Simulation summary

Formula & Space group & System & Theory & Calculated VBM–CBM gap [eV] & measured \\
\hline
Mo2NbS8Ta & Imm2 & -1% biaxial strain in the (010) plane & GFN1-xTB (tight binding) & 0.00 & - \\
InAlP2 & P3m1 & on the lattice of InAlAs2 & WC & 0.86 & Al0.5In0.5P (alloy, F-43m): smallest direct gap = 2.69 eV (film, 5 K) \\